PET-OMat-S (machine-learned potential) run on tetragonal Na₂Zn₂CSe [P4mm] finished: elastic constant C44 = 3.54 GPa, Poisson's ratio (Hill average) = 0.359, longitudinal speed of sound in a polycrystal = 3.844 km/s, transverse speed of sound in a polycrystal = 1.803 km/s, elastic Debye temperature = 229.3 K
PW91 run on tetragonal CaF₂ [P4₂/mnm] finished: volume = 16.2 Å³ per atom [experimental value: CaF2 (Fm-3m): volume = 13.59 Å³/atom (298 K, diffraction)]
PBEsol run on HfPtSeSTe₂, 2D sheet finished: mean distance to the nearest neighbour = 2.566 Å, height between the outermost atoms = 3.718 Å, lattice constant a = 7.407 Å, lattice constant b = 12.42 Å, mean distance from the Pt site to its 6 nearest neighbours = 2.560 Å
LDA run on Li2NbOsO6 [R3] finished: lattice constant a = 5.076 Å, lattice constant c = 13.52 Å, density = 6.494 g/cm³, mean distance to the nearest neighbour = 1.941 Å
PET-OMat-S (machine-learned potential) run on tetragonal NbCrN₂ [P4/mmm], under uniaxial strain of +3% in the [100] direction, other dimensions fixed finished: energy relative to the unstrained cell = 9.540 meV/atom, uniaxial stress, positive in tension = 9.248 GPa
PBEsol run on monoclinic Fe₃Ni₃C₂ [C2] finished: density of states within about 0.2 eV of the Fermi level = 0.773 states/eV per atom, spin polarisation near the Fermi level = -32.01 %, largest spin moment on one atom = 1.879 μB
r²SCAN run on Ag5SnPbO6 [P312], -1.5% uniaxial strain along [11-20] finished: density of states within about 0.4 eV of the Fermi level = 0.116 states/eV per atom
PBE run on hexagonal Be₂InN₂Cl [P-6m2] finished: density = 4.784 g/cm³, mean distance to the nearest neighbour = 1.978 Å, lattice constant a = 3.062 Å, lattice constant c = 8.392 Å, mean distance from the In site to its 6 nearest neighbours = 2.360 Å
PBE run on Co [Im-3m] finished: density = 8.841 g/cm³, mean distance to the nearest neighbour = 2.432 Å, lattice constant a = 2.808 Å, mean distance from the Co site to its 8 nearest neighbours = 2.432 Å [experimental value: a = 2.82 Å (bcc); Co (P63/mmc): density = 8.71 g/cm³ (printed as specific gravity)]
LDA run on TaGe [F-43m] (remark: without LO-TO splitting) finished: top optical phonon = 249 cm⁻¹
PBEsol run on monoclinic Mn₃WP₂As₂ [Pm] finished: density of states within about 0.2 eV of the Fermi level = 0.519 states/eV per atom, spin polarisation near the Fermi level = -21.99 %, largest spin moment on one atom = 1.927 μB
GFN1-xTB (tight binding) run on Co3NiSi8 [R-3m], at 5 GPa finished: volume = 13.5 Å³ per atom